crystal, space group, system, functional, remark, result, experimental value
rock-salt tin arsenide, "Fm-3m, No. 225", -, GGA-PBEsol, -, electronic density of states near the Fermi level (within about 0.2 eV) 0.320 states/eV per atom; Fermi velocity averaged over the Fermi surface 14.83 10⁵ m/s, -
AsGaAlP3, P3m1, -, GGA-PBEsol, -, electronic density of states near the Fermi level (within about 0.2 eV) 0.205 states/eV per atom, -
Ga2AlBN4, Pm, -, rSCAN, -, mean atomic volume 9.8 Å3/atom, -
strontium hafnium iron oxide (Sr2HfFeO6), "Fm-3m, No. 225", -, r²SCAN, -, E_f -2.94 eV/atom, -
CuBrCl, -, sheet, r²SCAN, -, max. atomic spin moment m_s 0.514 Bohr magnetons, -
PbCdSe2, R-3m, -1.5% biaxial strain in the (0001) plane, TPSS, -, calculated minimum direct energy gap 0.774 eV, -
tin monoxide (SnO), "Pmn2_1, No. 31", ε_biax = -1% in the (010) plane, LDA, -, CBM effective mass 0.29 mₑ, -
tantalum rhenium lead silicide (TaRePb2Si2), "C2/m, No. 12", -, WC, -, electronic density of states near the Fermi level (within about 0.2 eV) 0.353 states/eV per atom, -
ordered Hf0.5Ti0.5O2, "P4/nbm, No. 125", -, r²SCAN, doubtful, hole conductivity effective mass (directional harmonic mean) 2.705 mₑ, -
indium phosphide (InP), -, ε_biax = +1.5% in the (001) plane, PBEsol0, -, calculated minimum direct energy gap 1.749 eV, "unstrained InP (zincblende, F-43m): band gap 1.42 eV"
spinel cadmium indate, "Fd-3m, No. 227", -, GGA-PBE, -, mean atomic volume 14.4 Å3/atom, volume 13.75 Å³/atom (diffraction)
α-cesium tin iodide, -, "uniaxially strained by +2% along [001], zero transverse strain", GGA-PBEsol, doubtful, strain energy 2.322 meV atom⁻¹, -
InSbSe2Te, "R3m, No. 160", -, LDA, -, mean atomic volume 26.3 Å3/atom, -
Th3P4-type hafnium(IV) nitride, -, -, MS2, doubtful: it includes the strain energy of another functional's geometry, E_f -1.71 eV/atom, -
rock-salt InN, Fm-3m, started as rocksalt, PET-OMAD-S (machine-learned potential), -, E − E_ZB 154.4 meV atom⁻¹, -
barium lanthanum iron oxide (BaLaFe2O6), "R32, No. 155", -, HSE06, -, net magnetization 0.90 μB per atom, -
strontium zirconium antimonide (SrZrSb2), "R-3m, No. 166", -, GGA-PBE, -, E_f -0.83 eV/atom, -
PbGe7, Pmm2, -, GFN1-xTB (tight binding), -, wavenumber of the lowest-lying optical phonon at the Brillouin zone centre (negative if imaginary) 16.83 cm^-1, -
rutile GeO2, P42/mnm, -, HSE06@PBE, -, calculated E_g 2.96 eV, band gap 4.6 eV (rutile)
LaB2O4Cl, "P-1, No. 2", pressure: 8 GPa, MACE-MPA-0 (machine-learned potential), -, mean atomic volume 12.5 Å3/atom, LaB2O4Cl (P-1) at ambient pressure: volume 13.53 Å³/atom (diffraction)
In2AlGaO6, Cm, -4.5% biaxial strain in the (100) plane, HSE06@PBE, -, calculated minimum direct energy gap 3.964 eV, -
AlBNSb, "Pmm2, No. 25", -, vdW-DF-C09, -, E_f -0.05 eV/atom, -
GaAl3P2As2, Pm, +1.6% uniaxial strain along [001], GW (G₀W₀@PBE), -, calculated E_g 1.92 eV, -
aluminum tantalum niobium sulfide (Al2TaNbS8), "C2, No. 5", ε_biax = -1.5% in the (001) plane, GGA-PBEsol, -, CBM effective mass 0.76 mₑ, -
Ti3GeO8, Cm, -, MACE-MPA-0+D3(BJ) (machine-learned potential), -, mean atomic volume 11.8 Å3/atom, -
Hf3SSe5, "R3, No. 146", ε_biax = +0.5% in the (0001) plane, r2SCAN+D3(BJ), doubtful, hole conductivity effective mass (directional harmonic mean) 0.606 mₑ, -
CuPt-ordered GaP0.5As0.5, "R3m, No. 160", -, GGA-PBEsol, -, mean atomic volume 21.3 Å3/atom, -
ordered Sn0.125Ge0.875, "P-43m, No. 215", -, PBE+D2, doubtful, electronic density of states near the Fermi level (within about 0.2 eV) 0.032 states/eV per atom, -
PdCs2Br3Cl, "Amm2, No. 38", -, optB88-vdW, -, E_f -1.53 eV/atom, -
alpha-Fe2O3, R-3c, -, LDA+U, "doubtful: the run may have ended in a false, metastable or unconverged electronic or spin state", max. atomic spin moment m_s 4.111 Bohr magnetons, ordered moment 4.6 μB (for Fe)
Mg2SiGeO6, "Cm, No. 8", -, r²SCAN, -, E_f -2.72 eV/atom, -
Ag2CdSn, P3m1, +1.5% biaxial strain in the (10-10) plane, GGA-PBE, -, electronic density of states near the Fermi level (within about 0.2 eV) 0.342 states/eV per atom; Fermi velocity averaged over the Fermi surface 9.431 10⁵ m/s; avg. in-plane stress (+ = tension) 0.043 GPa, -